DFT results

crystal & space group & system & theory & remark & result & experiment \\
\hline
orthorhombic Ge2Ni4Si2Ti3 & Immm & (001) plane strained biaxially by +1% & r2SCAN meta-GGA & - & density of states within about 0.4 eV of the Fermi energy 0.507 states/eV per atom; E_strain 2.826 meV per atom; avg. in-plane stress (+ = tension) 3.536 GPa & - \\
hexagonal intermetallic ScAgZn4 & P63mc & - & r²SCAN-L & - & density of states within about 0.4 eV of the Fermi energy 0.514 states/eV per atom & - \\
Sc8AsP3Te4 & R-3m & - & vdW-DF-cx & - & density of states within about 0.4 eV of the Fermi energy 0.445 states/eV per atom & - \\
monoclinic CrInTe4 (chromium indium telluride) & P2/m & - & HSE06 hybrid DFT & - & density of states within about 0.4 eV of the Fermi energy 0.357 states/eV per atom; maximum local spin moment 3.164 Bohr magnetons & - \\
MgV2O4 & Cmcm & no spin & r2SCAN meta-GGA & - & density of states within about 0.4 eV of the Fermi energy 0.623 states/eV per atom; total energy referenced to the ferromagnetically initialised calculation 478.8 meV per V atom & - \\
Ni12AlBi3 & P4/mmm & - & HSE06 hybrid DFT & - & density of states within about 0.4 eV of the Fermi energy 0.418 states/eV per atom & - \\
tetragonal intermetallic CrAu4 & I4/m & parallel spin configuration & HSE06 hybrid DFT & - & density of states within about 0.4 eV of the Fermi energy 0.283 states/eV per atom; near-EF spin polarization 13.07 %; maximum local spin moment 3.913 Bohr magnetons & CrAu4 (Au4X structure, I4/m): ordered moment 3.2 μB (for Cr, literature magnetic measurement) \\
ZrTa3Si2C6 & P3m1 & - & HSEsol & - & density of states within about 0.4 eV of the Fermi energy 0.196 states/eV per atom & - \\
orthorhombic B4MgSi & Pmmm & - & DFT (PBEsol) & - & density of states within about 0.4 eV of the Fermi energy 0.170 states/eV per atom; ΔE relative to the P6/mmm configuration 1.898 meV per atom & - \\
Pt2PdMn3 & P3m1 & no spin & DFT (PBEsol) & - & density of states within about 0.4 eV of the Fermi energy 1.441 states/eV per atom & - \\
trigonal Mo3NbS2Se6 & P3m1 & - & r²SCAN+D3(BJ) & - & density of states within about 0.4 eV of the Fermi energy 0.207 states/eV per atom & - \\
Pt5Cu7 & Cmmm & - & HSE12s & - & density of states within about 0.4 eV of the Fermi energy 0.432 states/eV per atom & - \\
tetragonal intermetallic Fe6Cu3PdNi2 & P4/mmm & (001) plane strained biaxially by -1.5% & DFT (PBEsol) & - & density of states within about 0.4 eV of the Fermi energy 0.826 states/eV per atom; near-EF spin polarization -44.77 %; maximum local spin moment 2.671 Bohr magnetons; E_strain 4.436 meV per atom; avg. in-plane stress (+ = tension) -3.862 GPa & - \\
hexagonal HfMo6P4 (hafnium molybdenum phosphide) & P-6m2 & P = 3 GPa & DFT (PBEsol) & - & density of states within about 0.4 eV of the Fermi energy 0.654 states/eV per atom & - \\
Zr2Nb4TaMoGe4 & I4mm & - & optB88-vdW & - & density of states within about 0.4 eV of the Fermi energy 0.566 states/eV per atom & - \\
Mo3IrPtAl3 & R3 & - & r²SCAN+rVV10 & - & density of states within about 0.4 eV of the Fermi energy 0.764 states/eV per atom & - \\
orthorhombic Ti3Ni4Ge4 (titanium nickel germanide) & Immm & P = 9 GPa & DFT-LDA & doubtful: the average over energy may be far from the value at the Fermi level itself, and can even change the other way & density of states within about 0.4 eV of the Fermi energy 0.575 states/eV per atom & - \\
MoWCoNi2Si4 & C2 & C2 order with 100% unlike pairs & DFT (PBEsol) & - & density of states within about 0.4 eV of the Fermi energy 0.519 states/eV per atom; ΔE relative to the Cm configuration -0.457 meV per atom & - \\
4Hb-S2Ta & - & - & rev-vdW-DF2 & - & density of states within about 0.4 eV of the Fermi energy 0.522 states/eV per atom & - \\
monoclinic Ba4Sn3Ge9 (barium tin germanide) & Cm & uniaxial strain ε = +1.6% along [001] & r2SCAN meta-GGA & - & density of states within about 0.4 eV of the Fermi energy 0.385 states/eV per atom; E_strain 1.357 meV per atom; uniaxial stress (tension positive) 0.964 GPa & - \\
cubic Ba2Os2O7 (barium osmium oxide) & Fd-3m & - & MS0 & - & density of states within about 0.4 eV of the Fermi energy 0.711 states/eV per atom & - \\
hexagonal intermetallic SrMg6Zn4 & P-6m2 & - & DFT (PBEsol) & - & density of states within about 0.4 eV of the Fermi energy 0.383 states/eV per atom & - \\
monoclinic VSnPtSe6 (vanadium tin platinum selenide) & Cm & alternating spin-up and spin-down (010) planes & r²SCAN+D3(BJ) & - & density of states within about 0.4 eV of the Fermi energy 0.432 states/eV per atom; maximum local spin moment 1.617 Bohr magnetons & - \\
Sc2Co3Si & P63/mmc & - & DFT-LDA & - & density of states within about 0.4 eV of the Fermi energy 0.951 states/eV per atom & - \\
Li & I4/mmm & - & r2SCAN meta-GGA & - & density of states within about 0.4 eV of the Fermi energy 0.447 states/eV per atom; Voigt–Reuss–Hill shear modulus 4.41 GPa; aggregate Young's modulus Y (VRH) 11.88 GPa; elastic constant C11 21.52 GPa; elastic constant C12 4.67 GPa; elastic constant C13 12.87 GPa & Li (bcc, Im-3m): shear modulus 4.3 GPa, Young's modulus 11.7 GPa \\
trigonal NbMoS4 (niobium molybdenum sulfide) & P-3m1 & at the lattice parameters of NbMoSe4 & DFT (PBEsol) & - & density of states within about 0.4 eV of the Fermi energy 0.398 states/eV per atom & - \\
MoIr3 & Cmcm & - & DFT (PBEsol) & - & density of states within about 0.4 eV of the Fermi energy 0.617 states/eV per atom & - \\
trigonal C4MoSi2Zr & P3m1 & P3m1 ordering, 10% unlike pairs & HSE06 hybrid DFT & doubtful: the average over energy may be far from the value at the Fermi level itself, and can even change the other way & density of states within about 0.4 eV of the Fermi energy 0.225 states/eV per atom & - \\
orthorhombic CoNi7B4 (cobalt nickel boride) & Amm2 & uniaxially strained by +2% along [001], zero transverse strain & SOGGA & - & density of states within about 0.4 eV of the Fermi energy 0.744 states/eV per atom; near-EF spin polarization -7.82 %; maximum local spin moment 0.542 Bohr magnetons & - \\
Al2CuO4 spinel & - & uniaxial strain ε = -0.5% along [001] & DFT (PBEsol) & - & density of states within about 0.4 eV of the Fermi energy 0.484 states/eV per atom; near-EF spin polarization -69.48 %; maximum local spin moment 0.635 Bohr magnetons; E_strain 0.039 meV per atom; uniaxial stress (tension positive) -0.327 GPa & - \\
PdPtNi2Si4 & P1 & - & HSE06 hybrid DFT & - & density of states within about 0.4 eV of the Fermi energy 0.237 states/eV per atom & - \\
orthorhombic CrMnO8Sb2 & Cmmm & shear strain of +1.5% between the [010] and [100] directions & optPBE-vdW & - & density of states within about 0.4 eV of the Fermi energy 0.192 states/eV per atom; near-EF spin polarization 55.79 %; maximum local spin moment 3.510 Bohr magnetons & - \\